Calculated properties

| Crystal | Symmetry | System | Theory | Remark | Result | experiment |
|---|---|---|---|---|---|---|
| VFeNiGe | F-43m | - | optB86b-vdW | - | magnetic moment 0.29 μB per atom | - |
| Hg5Se2Te3 | R-3m | - | DFT-LDA | - | density 10.34 g/cm³; mean distance to the nearest neighbour 2.890 Å; lattice constant a 4.109 Å; lattice constant c 50.85 Å; mean distance from the Hg site to its 6 nearest neighbours 2.917 Å | - |
| Ti | Fm-3m | - | LAK | - | density of states within about 0.2 eV of the Fermi level 1.495 states/eV per atom; mean Fermi velocity 3.314 10⁵ m/s; shear modulus (Hill average) 43.22 GPa; Young's modulus (Hill average) 114.4 GPa; elastic constant C11 133.8 GPa; elastic constant C12 95.09 GPa | Ti (P63/mmc): shear modulus = 46 GPa (ultrasonic pulse-echo), Young's modulus = 110 GPa (approximate) |
| ordered BiBr0.5I0.5Cl2 | - | isolated sheet, strained +1% along both in-plane axes | GGA-PBEsol | doubtful | electron affinity 4.32 eV | - |
| Nb3MoS7Se | P3m1 | - | revPBE | doubtful | density of states within about 0.4 eV of the Fermi level 0.522 states/eV per atom | - |
| Ti2NbVO8 | Cm | -2% biaxial strain in the (001) plane | GGA-PBEsol | - | lattice constant a 12.09 Å; lattice constant b 3.702 Å; lattice constant c 6.666 Å; density 4.272 g/cm³; mean distance to the nearest neighbour 1.846 Å; shortest distance from Ti to its first shell of neighbours 1.821 Å | - |
| elemental silicon (Si) | C2/m | +2.4% [100] uniaxial strain | PBE0@PBE | - | calculated smallest direct gap 1.744 eV | unstrained Si (phase not stated): smallest direct gap = 3.4 eV (4 K) |
| Al4SiO8 | C2/m | pressurized to 1.5 GPa | GGA-PBEsol | - | volume 9.5 Å³ per atom | - |
| Hf2ZrMoN4 | P3m1 | +2% (0001) biaxial strain | vdW-DF-C09 | - | density of states within about 0.2 eV of the Fermi level 0.352 states/eV per atom | - |
| ordered ReS1.25Se0.75 | P3m1 | - | PBE+D3(BJ) | - | volume 17.6 Å³ per atom | - |
| Cr3Se4 | - | isolated sheet, uniaxial strain of +1% parallel to the shortest primitive vector | DFT-LDA | - | magnetic moment 1.43 μB per atom | - |
| 3C-SiC | F-43m | +3% biaxial strain in the (110) plane, other dimensions held | GW (G0W0 from PBE) | - | calculated band gap 1.93 eV | unstrained SiC (3C, F-43m): band gap = 2.23 eV |
| YGa2N3 | Cmcm | - | GGA-PBE | - | density 6.332 g/cm³; mean distance to the nearest neighbour 2.031 Å; lattice constant a 4.711 Å; lattice constant b 12.72 Å; lattice constant c 4.734 Å; mean distance from the Ga site to its 6 nearest neighbours 2.256 Å | - |
| FeNbS2Se2 | P-6m2 | - | rVV10 | - | lattice constant a 3.364 Å; lattice constant c 12.09 Å; density 5.197 g/cm³; mean distance to the nearest neighbour 2.472 Å | - |
| Au5Cu | R32 | - | PBE+D3(BJ) | doubtful: it includes the strain energy of another functional's geometry | formation energy 0.03 eV per atom | - |
| TaW3Si8 | C2/m | +2% [100] uniaxial strain | PET-MAD-S 1.6 (machine-learned potential) | - | energy relative to the unstrained cell 6.777 meV/atom; uniaxial stress, positive in tension 7.948 GPa | - |
| Cu3TeS3Cl | R3m | - | GGA-PBEsol | - | volume 19.4 Å³ per atom | volume = 20.34 Å³/atom (293 K, diffraction) |
| MnSnO4 | Cmmm | - | LDA+U | - | magnetic moment 0.50 μB per atom | - |
| SnPtS4 | P-3m1 | +2% (0001) biaxial strain | HSE | - | calculated smallest direct gap 1.859 eV | - |
| TaW2 | Fmmm | - | MACE-MPA-0 (machine-learned potential) | - | volume 16.8 Å³ per atom | - |
| ditantalum pentoxide (Ta2O5) | Cmmm | +1.6% (001) biaxial strain | DFT-LDA | - | volume 14.0 Å³ per atom | unstrained Ta2O5 (Pmmm): volume = 12.73 Å³/atom (diffraction) |
| ordered PtPdGe0.5Si1.5 | Pm | -1.6% (001) biaxial strain | GGA-PBEsol | - | lattice constant a 5.511 Å; lattice constant b 3.520 Å; lattice constant c 6.122 Å; density 10.62 g/cm³; mean distance to the nearest neighbour 2.424 Å; shortest distance from Ge to its first shell of neighbours 2.469 Å | - |
| thorium titanate (ThTi2O6) | C2/m | +2% [001] uniaxial strain | r²SCAN | doubtful | electron effective mass 1.90 electron masses | - |
| ordered AlP0.875As0.125 | R3 | - | GFN1-xTB (tight binding) | - | volume 19.8 Å³ per atom | - |
| ordered Mg0.25Zn0.75S0.5Te0.5 | P3m1 | - | r²SCAN | - | calculated band gap 1.02 eV | - |
| NaAuO | Cmme | - | MACE-MPA-0 (machine-learned potential) | - | bulk modulus 34 GPa | - |
| ZrSiC2 | P3m1 | at 6 GPa | GGA-PBEsol | - | volume 12.7 Å³ per atom | - |
| La2WO6 | I-42m | - | GGA-PBE | - | volume 16.9 Å³ per atom | La2WO6 (Pmn21): volume = 15.04 Å³/atom (298 K, diffraction) |
| RuCoNiGe6 | P3m1 | - | MACE-MPA-0 (machine-learned potential) | - | bulk modulus 121 GPa | - |
| Ge2CO2 | I-4m2 | - | HSE06@PBE | - | calculated smallest direct gap 2.749 eV | - |
| MnFe3Ni12 | P4/mmm | +0.8% (001) biaxial strain | GGA-PBEsol | - | strain normal to the (001) plane -0.886 % | - |
| ZrPtSb2Cl2 | P2/m | - | GGA-PBE | - | density 6.346 g/cm³; mean distance to the nearest neighbour 2.600 Å; lattice constant a 6.362 Å; lattice constant b 3.972 Å; lattice constant c 6.895 Å; β of the conventional cell 115.6 ° | - |